Simulation summary

1. orthorhombic Ti3CN2 [Immm, No. 71]: HSE06 (remark: doubtful: it includes the strain energy of another functional's geometry) ΔH_f -1.6 eV per atom
2. SrMgBiH [P4/nmm]: vdW-DF3-opt1 ΔH_f -0.7 eV per atom
3. MgCdS2 [R3m], +1% uniaxial strain along [0001]: B1WC computed bandgap 2.8 eV
4. tetragonal W2VNb [P4/mmm, No. 123]: HSE06 (remark: without LO-TO splitting) highest-frequency Γ mode without LO–TO splitting 332 1/cm
5. HfSn3S3Se5 [P3m1], +1.5% uniaxial strain along [11-20]: LDA strain energy 1.686 meV per atom, tension-positive uniaxial stress 1.559 GPa
6. orthorhombic Ca3SeSi2C [Cmmm, No. 65]: SevenNet-l3i5 (machine-learned potential) cell volume per atom 29 Å³ per atom
7. rhombohedral Bi2Sb2S3Se3 [R3m, No. 160]: r2SCAN+D3(BJ) computed minimum direct energy gap 0.691 eV
8. BaY2O4 [Fd-3m]: r2SCAN unit cell dimension a 9.956 Å, calculated density 5.103 g cm⁻³, mean nearest-neighbour distance 2.332 Å
9. rhombohedral ordered Cs0.5K0.5H [R3m, No. 160]: r2SCAN+D4 ΔH_f -0.3 eV per atom
10. monoclinic ordered K0.4Li0.6I [C2/m, No. 12], +5.4% shear, axes [001] and [010]: MACE-MPA-0+D3(BJ) (machine-learned potential) strain energy 2.412 meV per atom, stress in shear 0.434 GPa
11. tetragonal Ag2BaSi2 [I4/mmm, No. 139], -2% (110) biaxial strain: HSE06 (remark: without LO-TO splitting) highest-frequency Γ mode without LO–TO splitting 393 1/cm
12. monoclinic CdCu2SiSSe3 [Cm, No. 8], +1.6% strain applied along the [100] axis: LDA strain energy 1.316 meV per atom, tension-positive uniaxial stress 1.278 GPa
13. triclinic BiPS [P1, No. 1]: r2SCAN+D3(BJ) (remark: doubtful: the cells may differ in a second way, such as a distortion that only some of them made, so their differences needn't come from the stated change) highest zone-center phonon frequency of the computed cell 462.0 1/cm
14. monoclinic AuAg3CsRbP2 [Cm, No. 8]: PBEsol (remark: doubtful) relative permittivity ε_r (electronic contribution, averaged over directions) 9.208, static refractive index n(0) averaged over directions 3.034
15. orthorhombic Al2NP [Pmc21, No. 26]: LDA harmonic average of the effective mass of holes over crystal directions 0.439 m₀
16. cubic OsNbLiSi [F-43m, No. 216]: SevenNet-l3i5+D3(BJ) (machine-learned potential) incompressibility 383 GPa
17. tetragonal InCuSr2O3S [P4/nmm, No. 129], +1.6% (001) biaxial strain: DSH computed minimum direct energy gap 2.946 eV [experiment: unstrained InCuSr2O3S (P4/nmm): band gap 2.29 eV (powder, diffuse reflectance)]
18. tetragonal InSbSe2 [P4/mmm, No. 123]: PBEsol cell volume per atom 25 Å³ per atom
19. tetragonal Fe2BaSb2 [I4/mmm, No. 139]: r2SCAN (remark: not the ground state; doubtful: it relaxed to a cell whose proportions differ from the given one's by over 8%) ΔH_f -0.3 eV per atom
20. cassiterite (SnO2), -0.8% strain applied along the [110] axis: AM05 (remark: without LO-TO splitting) highest-frequency Γ mode without LO–TO splitting 737 1/cm [experiment: unstrained SnO2 (rutile, P42/mnm): highest zone-centre phonon 777 cm⁻¹ (single crystal, B2g mode)]
21. trigonal Hf2ZrS2Se4 [P3m1, No. 156]: MS2 computed minimum direct energy gap 1.229 eV
22. Ba4Si2SeS7 [P1]: r2SCAN harmonic average of the effective mass of holes over crystal directions 0.807 m₀, highest zone-center phonon frequency of the computed cell 534.0 1/cm, mixing energy relative to Ba2SiSe4 and Ba2SiS4 in the P21/m structure 7.469 meV per atom
23. cubic InZnCu [F-43m, No. 216], cell parameters taken from PtZnIn: PBEsol (remark: without LO-TO splitting) highest-frequency Γ mode without LO–TO splitting 153 1/cm
24. triclinic Ga3Sb3Te4Se2 [P-1, No. 2], cell parameters taken from Ga3Bi3Te4Se2: PET-OMAD-S (machine-learned potential) frequency of the lowest Γ-point optical mode (negative values denote imaginary frequencies) -33.17 1/cm
25. monoclinic TiCrNaS4 [Cm, No. 8], at a pressure of 5 GPa: LDA net magnetic moment μ 0.4 μB/atom
26. La2Ni3Ge [P-6m2]: PBEsol ΔH_f -0.5 eV per atom
27. trigonal In2Ag2Sb [P-3m1, No. 164]: BEEF-vdW (remark: doubtful: it relaxed to a cell whose proportions differ from the given one's by over 8%; without LO-TO splitting) highest-frequency Γ mode without LO–TO splitting 101 1/cm
28. MgZn2O3 [Imm2]: RPA@r2SCAN ΔH_f -2.1 eV per atom
29. TeO3 [R-3c], at 4 GPa: r2SCAN dilatation ΔV/V -3.423 %
30. CsAg2ScP2O8 [P-3m1], on the lattice of CsK2ScP2O8: r2SCAN computed bandgap 2.7 eV
31. monoclinic Cu2CaSeS [C2/m, No. 12]: PBEsol (remark: doubtful) relative permittivity ε_r (electronic contribution, averaged over directions) 9.437, static refractive index n(0) averaged over directions 3.072
32. KLaTi2O6 [Imm2]: r2SCAN cell volume per atom 12 Å³ per atom